C5H4LiNO3S (P-1): calculated and measured properties

### Volume
| source | value | notes |
|---|---|---|
| r²SCAN+rVV10 | 10.52 Å³/atom | calculated |
| experiment | 10.97 Å³/atom | 293 K, diffraction |